Computed values

In6GaP4As3 in R3m / PET-OMAD-S (machine-learned potential) / compression modulus: 62 GPa
Fe9Al2In in P-3m1 / PET-OMat-S (machine-learned potential) / compression modulus: 135 GPa
La2PAs in Fd-3m / PET-OMat-S (machine-learned potential) / compression modulus: 68 GPa
ZrNbPt12Sb2 in I4/mmm / PBEsol / compression modulus: 231 GPa
TiV4Mo in Cmmm / PBEsol / compression modulus: 190 GPa
Y3PdCd2 in P-3m1 / MACE-MPA-0 (machine-learned potential) / compression modulus: 64 GPa
HfSeHBr in R3m / LDA / compression modulus: 52 GPa
ZrAu7 in Fm-3m / r2SCAN / compression modulus: 149 GPa
ScHf2NbC4 in P2/m / PET-OMAD-S (machine-learned potential) / compression modulus: 229 GPa
Pb3Sn3S4Se2 in P3m1 / PBEsol / compression modulus: 58 GPa
TiMoMn4 in F-43m / MACE-MPA-0 (machine-learned potential) / compression modulus: 190 GPa
Y2FePt3Si4 in P-4m2 / PBEsol / compression modulus: 171 GPa
InAl4PSb4 in R3m / MACE-MPA-0 (machine-learned potential) / compression modulus: 52 GPa
SrTaNO2 in P4mm / HISS+SOC / compression modulus: 153 GPa
Pd6BBi2 in Fm-3m / r2SCAN / compression modulus: 133 GPa
BaAlCuTe2Se in Cmc2_1 / PET-OMat-S (machine-learned potential) / compression modulus: 19 GPa
Ga6PAs5 in C2 / SevenNet-0 (machine-learned potential) / compression modulus: 62 GPa
LuZnGe in P6_3/mmc, in the LaZnGe lattice / SevenNet-l3i5 (machine-learned potential) / compression modulus: 41 GPa
Cs2CeBr6 in P-3m1, in the Cs2CeCl6 lattice / PET-OMat-S (machine-learned potential) / compression modulus: 20 GPa
NaH in Fm-3m / AM05 / compression modulus: 22 GPa; vs lab value: bulk modulus = 19.4 GPa (powder, high-pressure X-ray diffraction)
Sc2PAs in R-3m / r2SCAN / compression modulus: 97 GPa
LaCoAs in I4_1md / PBEsol / compression modulus: 113 GPa
PdPtMnTe6 in P312 / MACE-MPA-0 (machine-learned potential) / compression modulus: 41 GPa
Cs2CuAuC4 in P4/mmm / BEEF-vdW / compression modulus: 26 GPa
MgPb3SnTe5 in R3m / MACE-MPA-0 (machine-learned potential) / compression modulus: 39 GPa
TiZnIn2 in P4/mmm / r2SCAN / compression modulus: 94 GPa
YCo2P2 in I4/mmm / LDA / compression modulus: 177 GPa
TiTa3Co7Cu in P3m1 / EAM (force field) / compression modulus: 180 GPa
TeAsI in C2/m / PET-MAD-S 1.6+D3(BJ) (machine-learned potential) / compression modulus: 20 GPa
Ca3Ta2O3Se4 in P63, on the lattice of Ca3Ta2O3S4 / PBEsol / compression modulus: 86 GPa
Cd4S3Te in Cmmm / PBEsol / compression modulus: 74 GPa
MnFe3Co in I4mm / PET-OMat-S (machine-learned potential) / compression modulus: 134 GPa